{"formula": "monoclinic NiNb4C2S4", "sg": "#10", "xc": "r²SCAN", "density [g/cm³]": 5.98, "energy above competing phases [meV/atom]": 16, "cohesive energy [eV/atom]": 6.17, "states at Fermi level [per eV per atom]": 0.29}
{"formula": "LiCuMnS2", "sg": "P2/m", "xc": "HSE06", "calculated band gap [eV]": 3.0}
{"formula": "rhombohedral K4HgP2", "sg": "#166", "xc": "PBE", "energy of formation [eV per atom]": -0.4}
{"formula": "orthorhombic Na2CdO2", "sg": "#60", "xc": "HSE06", "net moment [μB per atom]": 0.0}
{"formula": "cubic Au3Cd", "sg": "#221", "xc": "r²SCAN", "energy of formation [eV per atom]": -0.2}
{"formula": "scheelite-type NaReO4", "experimental value": "formation enthalpy = -1042 kJ/mol (298.15 K)", "xc": "PBE", "energy of formation [eV per atom]": -1.9}
{"formula": "B2 YCd", "experimental value": "volume = 25.72 Å³/atom (diffraction)", "xc": "r²SCAN", "volume [Å³ per atom]": 26}
{"formula": "Ca2Co3Zn14", "sg": "R-3m", "xc": "r²SCAN", "density [g/cm³]": 6.79, "energy above competing phases [meV/atom]": 17, "cohesive energy [eV/atom]": 2.23, "states at Fermi level [per eV per atom]": 0.43}